At the r²SCAN level, a (100) surface slab of InAu₄Pd (about 9 Å thick (on the ordered crystal's own axes)) (remark: doubtful) shows a density of states within about 0.2 eV of the Fermi energy of 0.484 states/eV per atom. According to PBEsol, Ta substituting for V in α-Cu3V2O8 [P-1] (1 in 4) has a density of states within about 0.4 eV of the Fermi energy of 0.246 states/eV per atom, a spin polarization near the Fermi level of -23.20 %, a net spin magnetisation per cell of 3.923 Bohr magnetons and a maximum spin magnetic moment on a single atom of 0.588 Bohr magnetons. At the r2SCAN+rVV10 level, Ti3MoNi2 [P4/mmm] (remark: doubtful: it includes the strain energy of another functional's geometry) shows a formation energy per atom of -0.28 eV/atom. At the LDA level, the (100) surface of TlHgCl3 [Pnma] (9.1 Å film) shows an EA of 4.25 eV. At the PBEsol level, Pd₃Hf [R-3m, rhombohedral] shows a formation energy per atom of -0.88 eV/atom. As measured, Pd3Hf (P63/mmc) has a formation enthalpy of -354 kJ/mol (powder, direct synthesis calorimetry). At the BLYP level, a (101) surface slab of Pt₅Y₄Ca (about 10 Å thick ({510} on the underlying cubic axes), with Ni for the outermost Pt) shows a workfunction of 2.64 eV. At the PBEsol level, Lu₈CNO₆ [Fm-3m, cubic] shows a longitudinal wave speed cL in a polycrystal of 5.079 km/s, a polycrystalline transverse sound velocity of 3.042 km/s and a ΘD (elastic) of 428.5 K. According to r²SCAN, Sb substituting for Si in CaCu6Si2 [P4/mmm] (1 in 8) has a density of states within about 0.4 eV of the Fermi energy of 0.274 states/eV per atom. According to rVV10, a sheet of PdBr3 [C2/m] (2 layers) (remark: doubtful: the cells may differ in a second way, such as a distortion that only some of them made, so their differences needn't come from the stated change) has a density of states within about 0.2 eV of the Fermi energy of 0.841 states/eV per atom. According to LDA, a rutile MoO₂(101) slab (5.2 Å film) has a net spin moment of 0.00 μB per atom. According to HSEsol, a Sn₄AuCo(11-20) slab [R-3m, rhombohedral] (13.4 Å film) has a density of states within about 0.2 eV of the Fermi energy of 0.334 states/eV per atom. At the PBEsol level, a ZnCd₃S₃Se(010) slab [Cm, monoclinic] (10.2 Å film) shows an IP of 5.94 eV. At the HSE06 level, the (10-10) surface of LaScCu4 [P6/mmm] (7.3 Å film) shows a density of states within about 0.2 eV of the Fermi energy of 0.605 states/eV per atom. According to AM05, Si-site Ge in Rh₅Sc₂B₂Si [P4/mbm, tetragonal] (1 in 4) (remark: doubtful: it includes the strain energy of another functional's geometry) has a substitutional energy of 0.68 eV. At the PBEsol level, Ru6Al5P [C2/m] shows a density of states within about 0.4 eV of the Fermi energy of 0.577 states/eV per atom. According to HSEsol, Ga₆Ni₂Co [P-3m1, trigonal] has a density of states within about 0.4 eV of the Fermi energy of 0.368 states/eV per atom. At the r²SCAN level, a neutral missing Si atom in Ga₃BaSi [I4mm, tetragonal] (45-atom cell) shows a density of states within about 0.4 eV of the Fermi energy of 0.278 states/eV per atom. At the rMS-RPBEl level, GaNi₂La₂ [Cmmm, orthorhombic] shows a calculated energy gap of 0.00 eV. At the r²SCAN level, Ta-site Mo in IrRuTaSc [F-43m, cubic] (1 in 8) shows a substitutional energy of 1.39 eV. At the r²SCAN level, an AuNbHf(100) slab [P4/nmm, tetragonal] (8.5 Å film) shows a workfunction of 3.76 eV. At the HSE06 level, a chalcopyrite ZnGeN₂(110) slab (8.0 Å film) shows a calculated energy gap of 2.63 eV. Measurements on bulk ZnGeN2 (Pna21) find a band gap of 3.3 eV (approximate value). According to LDA, Bi₂Sr₅O₂ [P4/mmm, tetragonal] (remark: doubtful: it includes the strain energy of another functional's geometry) has a formation energy per atom of -1.89 eV/atom. According to r2SCAN+rVV10, Mo-site Li in 2H-MoSe₂ (1 in 8) (remark: doubtful: the moment doesn't fit the electron count, so bands are partly filled on this k-mesh) has a net spin magnetisation per cell of 2.874 Bohr magnetons and a maximum spin magnetic moment on a single atom of 0.531 Bohr magnetons. According to BEEF-vdW, Al-site Ru in A15 AlV₃ (1 in 8) (remark: doubtful: it includes the strain energy of another functional's geometry) has a substitutional energy of -0.77 eV. According to r²SCAN, the (100) surface of K2AgAuS2 [C2/m] (12.1 Å film) has an IP of 4.25 eV. According to PBEsol, Zn₆Au₂Ir [C2/m, monoclinic] has a volume of 14.3 Å³/atom. At the mBEEF level, an AlRuCrHf(110) slab [F-43m, cubic] (6.6 Å film) shows a maximum spin magnetic moment on a single atom of 3.648 Bohr magnetons. At the PBEsol+DMFT level, ZnMn₂Zr₃ [P4/mmm, tetragonal] shows a largest local d moment surviving at long times in the paramagnet of 0.495 Bohr magnetons, a largest instantaneous d-electron local moment of 1.922 Bohr magnetons and a quasiparticle mass enhancement of 1.350. According to HISS, Sr2Pt3AgSn4 [P-4m2] has a density of states within about 0.4 eV of the Fermi energy of 0.350 states/eV per atom. At the PBEsol level, Ta5Mo4Pt [P4/mmm] shows an elastic stiffness constant C33 of 416.7 GPa, an elastic stiffness constant C44 of 74.62 GPa, a Hill-averaged Poisson ratio of 0.343, a longitudinal wave speed cL in a polycrystal of 4.919 km/s, a polycrystalline transverse sound velocity of 2.403 km/s and a ΘD (elastic) of 316.4 K. According to r²SCAN, BeSiAs2 [Pmn21] has a formation energy per atom of -0.23 eV/atom. According to r²SCAN, ZnCu₂SiSe₄ [P1, triclinic] has a CBM effective mass of 0.13 mₑ.